Compound & Symmetry & System & Functional & Remark & Result & experimental value \\
\hline
HfZr$_4$CN$_4$ & R3m & ε$_{biax}$ = +3% in the (0001) plane & PBE & - & V/N 12.7 Å^3/atom & - \\
VTiCN & P4/mmm & +3.6% shear strain between [001] and [110] & LDA & - & electronic density of states near the Fermi level (within about 0.2 eV) 0.513 states/eV per atom; average electron speed at the Fermi level 5.000 10⁵ m/s; strain energy 7.613 meV per atom; τ 7.614 GPa & - \\
In$_2$PI & P-6m2 & at a pressure of 1 GPa & HSE06@PBE & - & computed electronic band gap 0.68 eV & - \\
monoclinic sodium hydroxide & - & biaxially strained by +2% in the (001) plane, cell otherwise fixed & r2SCAN & - & CBM effective mass 0.51 m_e & - \\
K$_2$Sr$_3$La$_2$O$_7$ & Immm & ε_[100] = +2.4%, uniaxial & PBEsol & - & V/N 18.3 Å^3/atom & - \\
CuSn & P6$_3$/mmc & using the AuSn cell parameters & PBE & - & electronic density of states near the Fermi level (within about 0.2 eV) 0.428 states/eV per atom; average electron speed at the Fermi level 9.873 10⁵ m/s & - \\
NaLiCrO$_4$ & Cmcm & [001], [100] shear strain component = +4.5% & PBEsol & - & directional harmonic mean hole mass ⟨1/m$_h$*⟩⁻¹ 2.887 m_e; strain energy 2.197 meV per atom; τ 1.246 GPa & - \\
HfTiGe$_2$O$_8$ & I-4 & - & PBE & doubtful: it includes the strain energy of another functional's geometry & E$_f$ -2.33 eV per atom & - \\
AlBN2 & R3m & +1% biaxial strain in the (0001) plane & WC & - & computed electronic band gap 3.15 eV & - \\
MoWS$_4$ & P-6m2 & ε$_{biax}$ = -1% in the (0001) plane & GW (G₀W₀@LDA) & - & computed electronic band gap 1.24 eV & unstrained MoWS4 (alloy, P63/mmc): band gap 1.4 eV (photoluminescence at ambient conditions) \\
potassium niobate & Amm2 & ε$_{biax}$ = +1% in the (100) plane & HSE06@PBE & - & computed minimum direct energy gap 4.835 eV & - \\
Al$_2$Mo & P-3m1 & - & PET-OMAD-S (machine-learned potential) & - & elastic constant C$_{44}$ 79.70 GPa; ν$_{VRH}$ 0.285; isotropic aggregate V$_P$ 6.825 km/s; transverse sound velocity v$_t$ of the polycrystalline aggregate 3.743 km/s; Debye temperature derived from elastic moduli 504.9 K & - \\
NbMo & Pm-3m & - & PBE & - & E$_f$ -0.13 eV per atom & - \\
SnGeSi2O8 & P3m1 & - & r2SCAN & - & directional harmonic mean hole mass ⟨1/m$_h$*⟩⁻¹ 2.195 m_e & - \\
HfZrBr$_4$Cl$_4$ & P2 & - & GLLB-SC & doubtful & CBM effective mass 1.97 m_e & - \\
Pt3Cd3Pb2 & Pmm2 & - & rSCAN & doubtful: it includes the strain energy of another functional's geometry & E$_f$ -0.11 eV per atom & - \\